1. orthorhombic Al4 Co10 Ni1 Pt1 in Imm2, [100] axis strained uniaxially by -3%: r2SCAN meta-GGA (remark: doubtful: the cells may be in different spin or electronic states, so their differences needn't come from the stated change) net spin moment 0.92 Bohr magnetons per atom
2. tetragonal Ge1 Hf1 O4 in I-4m2: AM05 average volume per atom 12.4 Å3/atom; vs measured: Ge1 Hf1 O4 (I41/a): volume 10.34 Å³/atom (diffraction)
3. trigonal Ga2 Mg3 Pd4 in P-3m1: r2SCAN meta-GGA formation energy from the elements -0.64 eV per atom
4. PtS2Cl6 in P-1, at 4 GPa: TASK effective mass of electrons 0.71 m₀
5. monoclinic As4 S3 Se2 in C2/c, [100] axis strained uniaxially by -2.4%: r2SCAN+rVV10 effective mass of electrons 0.54 m₀
6. Heusler Co2FeSi: r2SCAN meta-GGA net spin moment 1.50 Bohr magnetons per atom; vs measured: saturation moment per atom 1.5 μB (L2_1, 5 K, bulk, prepared at 1000 C)
7. monoclinic F3 Kr1 in P21/c, under 0.5 GPa pressure: PET-MAD-S 1.6+D3(BJ) (machine-learned potential) (remark: without LO-TO splitting) highest phonon wavenumber at q = 0 (without LO–TO splitting) 603 1/cm
8. monoclinic Ca1 Ge4 O9 in C2, +1% biaxial strain in (010), no Poisson relaxation: r2SCAN meta-GGA total energy per atom referenced to zero strain 1.953 meV atom⁻¹, mean in-plane normal stress in the tension-positive convention 3.104 GPa